Calculated properties

SiSSe [Cmmm]
functional: rev-vdW-DF2
remark: doubtful
lattice constant a: 8.350 Å

sodium platinum selenide (Na2PtSe2) [Cmc2_1], +1.2% uniaxial strain parallel to [010]
functional: hybrid DFT (HSE06)
lattice constant a: 3.699 Å
lattice constant b: 10.94 Å
lattice constant c: 11.31 Å
density: 5.788 g/cm³
mean distance to the nearest neighbour: 2.677 Å
shortest distance from Pt to its first shell of neighbours: 2.470 Å

scandium carbide (Sc2C) [Pnnm]
functional: DFT (PBEsol)
lattice constant a: 5.424 Å
lattice constant b: 5.487 Å
lattice constant c: 3.321 Å
density: 3.425 g/cm³
mean distance to the nearest neighbour: 2.280 Å

TiPt4Al intermetallic [Cmmm]
functional: DFT (r2SCAN)
lattice constant a: 4.056 Å
lattice constant b: 11.19 Å
lattice constant c: 3.982 Å
density: 15.72 g/cm³
mean distance to the nearest neighbour: 2.623 Å
shortest distance from Pt to its first shell of neighbours: 2.607 Å

GaBiS2 [P2/c]
functional: DFT (r2SCAN)
lattice constant a: 8.476 Å
lattice constant b: 3.566 Å
lattice constant c: 6.174 Å
density: 6.282 g/cm³
mean distance to the nearest neighbour: 2.526 Å
β of the conventional cell: 103.8 °

Sr3SSe2 [P-3m1]
functional: hybrid DFT (HSE06)
lattice constant a: 4.377 Å
lattice constant c: 10.73 Å
density: 4.224 g/cm³
mean distance to the nearest neighbour: 3.085 Å
mean distance from Sr to its 6 nearest neighbours: 3.096 Å

ordered Sr0.5Ca0.5Sb2 [P-1], biaxially strained by +0.5% in the (001) plane
functional: DFT (r2SCAN)
lattice constant a: 6.494 Å
lattice constant b: 6.511 Å
lattice constant c: 9.272 Å
density: 5.442 g/cm³
mean distance to the nearest neighbour: 3.055 Å
shortest distance from Ca to its first shell of neighbours: 3.332 Å

TiNbMo6 [P4/mmm]
functional: DFT (r2SCAN)
lattice constant a: 4.477 Å
lattice constant c: 6.320 Å
density: 9.391 g/cm³
mean distance to the nearest neighbour: 2.739 Å

GeO2 [P21/c]
functional: DFT (r2SCAN)
lattice constant a: 8.683 Å
lattice constant b: 5.011 Å
lattice constant c: 10.10 Å
density: 3.860 g/cm³
mean distance to the nearest neighbour: 1.742 Å
β of the conventional cell: 125.0 °
experimental value: GeO2 (phase not stated): density 4.228 g/cm³ (given as specific gravity)

ordered PtS0.6SeTe0.4 [P3m1], at 2 gigapascals
functional: r2SCAN+D3(BJ)
lattice constant a: 3.727 Å
lattice constant c: 25.00 Å
density: 9.510 g/cm³
mean distance to the nearest neighbour: 2.498 Å
shortest distance from S to its first shell of neighbours: 2.438 Å
longest distance from S to its first shell of neighbours: 2.440 Å

AgBi3S6 [P-1], +1.6% uniaxial strain along [010]
functional: DFT (r2SCAN)
lattice constant a: 4.181 Å
lattice constant b: 7.064 Å
lattice constant c: 8.737 Å
density: 6.203 g/cm³
mean distance to the nearest neighbour: 2.591 Å
shortest distance from S to its first shell of neighbours: 2.416 Å

SrAuZn2Sn intermetallic [I4mm]
functional: DFT (r2SCAN)
lattice constant a: 4.482 Å
lattice constant c: 11.28 Å
density: 7.831 g/cm³
mean distance to the nearest neighbour: 2.804 Å

ordered RuRh2In2.5Ga0.5 [I4mm]
functional: DFT (r2SCAN)
lattice constant a: 4.492 Å
lattice constant c: 18.97 Å
density: 10.91 g/cm³
mean distance to the nearest neighbour: 2.716 Å
shortest distance from Ga to its first shell of neighbours: 2.646 Å
longest distance from Ga to its first shell of neighbours: 3.212 Å

PNO2F6 [C2/m]
functional: HSE06+D3
remark: doubtful: two programs disagree under rVV10
lattice constant a: 8.733 Å
shortest distance from N to its first shell of neighbours: 1.122 Å
longest distance from N to its first shell of neighbours: 1.122 Å

AlB2N3 [P-4m2]
functional: hybrid DFT (HSE06)
lattice constant a: 2.699 Å
lattice constant c: 11.84 Å
density: 3.489 g/cm³
mean distance to the nearest neighbour: 1.657 Å
shortest distance from Al to its first shell of neighbours: 1.808 Å
longest distance from Al to its first shell of neighbours: 1.819 Å

V2MoO8 [Cmm2]
functional: DFT (r2SCAN)
lattice constant a: 3.641 Å
lattice constant b: 19.15 Å
lattice constant c: 4.145 Å
density: 3.745 g/cm³
mean distance to the nearest neighbour: 1.719 Å
shortest distance from Mo to its first shell of neighbours: 1.691 Å
experimental value: a = 3.62, b = 19.4, c = 4.13 Å (diffraction, on the paper's own axes)